{"compound": "tetragonal Cs₂SnBr₄Cl₂", "space_group": "I4/mmm, No. 139", "method": "DFT (r2SCAN)", "computed band gap [eV]": 1.99}
{"compound": "monoclinic YLuAl₂O₆", "space_group": "P2₁/c, No. 14", "method": "SevenNet-l3i5 (machine-learned potential)", "formation energy [eV per atom]": -3.13}
{"compound": "monoclinic CoNiGeSi", "space_group": "P2₁/m, No. 11", "system": "ε_biax = -1% in the (010) plane", "method": "revPBE", "volume [Å³ per atom]": 12.9}
{"compound": "Mo2RuCo", "space_group": "P4/mmm", "system": "on the lattice of Ta2RuCo", "method": "MACE-MPA-0 (machine-learned potential)", "remark": "without LO-TO splitting", "highest zone-center phonon [cm⁻¹]": 118}
{"compound": "orthorhombic lanthanum lutetium oxide (LaLuO₃)", "space_group": "Pnma, No. 62", "system": "uniaxially strained by -3% along [010]", "method": "DFT (PBE)", "longest distance from Lu to its first shell of neighbours [Å]": 2.228, "mean transverse strain [%]": 0.835}
{"compound": "trigonal GaAlSb₂", "space_group": "P3m1, No. 156", "system": "ε_biax = -3% in the (11-20) plane", "method": "DFT (LDA)", "energy relative to the unstrained cell [meV/atom]": 19.08, "mean in-plane stress, positive in tension [GPa]": -3.632}
{"compound": "BrF3", "space_group": "Cmc21", "system": "+0.5% biaxial strain in the (001) plane", "method": "PBE+D3(BJ)", "remark": "doubtful", "electron effective mass [electron masses]": 1.54}
{"compound": "β-Sn3N4", "space_group": "P63/m", "observed": "Sn3N4 (γ, spinel, Fd-3m): band gap 1.55 eV", "method": "HSEsol", "computed smallest direct gap [eV]": 1.312}
{"compound": "trigonal NbMo₃S₇Se", "space_group": "P3m1, No. 156", "system": "at p = 2 GPa", "method": "GFN1-xTB (tight binding)", "volume [Å³ per atom]": 17.0}
{"compound": "Ba2YNbO6", "space_group": "Fm-3m", "system": "+1.8% shear strain between [110] and [001]", "observed": "unstrained Ba2YNbO6 (Fm-3m): band gap 3.8 eV (powder, diffuse reflectance)", "method": "HSE06@PBE", "computed smallest direct gap [eV]": 4.844}
{"compound": "BaSr2Nb3O9", "space_group": "P4/mmm", "system": "-1.5% biaxial strain in the (001) plane", "method": "PET-MAD-S 1.6 (machine-learned potential)", "energy relative to the unstrained cell [meV/atom]": 7.619, "mean in-plane stress, positive in tension [GPa]": -6.322}
{"compound": "GeSiN2O", "space_group": "Cm", "method": "HSE06@PBE", "computed band gap [eV]": 4.93}